Compound & Space group & System & Method & Volume [Å³/atom] & lab value \\
\hline
rutile O₂Ti & - & -1.5% (001) biaxial strain & r²SCAN & 10.2 & unstrained O2Ti (P42/mnm): volume = 10.41 Å³/atom (diffraction) \\
Ni-Al compound Ni₃Al & #225 & P = 12 GPa & MACE-MPA-0 (machine-learned potential) & 10.7 & - \\
Co-Ni-Al compound CoNiAl₃ & #160 & -3% (0001) biaxial strain & PBEsol & 12.9 & - \\
Sc₅In₂N₇ (scandium indium nitride) & #139 & - & MACE-MPA-0 (machine-learned potential) & 11.9 & - \\